Calculated properties

formula, symmetry, system, method, remark, calculated E_g [eV], measured
ordered Zr₂Te₂.₅S₀.₅, "C2/m, No. 12", -1.5% biaxial strain in the (010) plane, r2SCAN, -, 0.00, -
GaIn₂Mg₃Sr₃, "P6̄2m, No. 189", on the lattice of Ca3Mg3In2Ga, LDA, -, 0.00, -
SbAlB₂P₄, "P3m1, No. 156", -, HSE12, -, 0.00, -
In2AsSb2P5, I-4m2, -, OFR2, -, 0.00, -
ordered SnS₀.₂Se₀.₆Te₀.₂, "I4mm, No. 107", -2% uniaxial strain along [001], HSE06, doubtful: the gap is so narrow that the bands may be crossed or inverted, 0.10, -
rocksalt NbC, -, -, HISS, -, 0.00, "band gap 0 eV (a metal, no gap)"
NbS₂, "R3m, No. 160", -, LDA, -, 0.00, "NbS2 (phase not stated): band gap 0 eV (a metal, no gap)"
Bi₂Se₂Te, "I4/mmm, No. 139", -, HSE06, -, 0.00, "Bi2Se2Te (alloy, R-3m): band gap 0.25 eV (ARPES at 10-80 K)"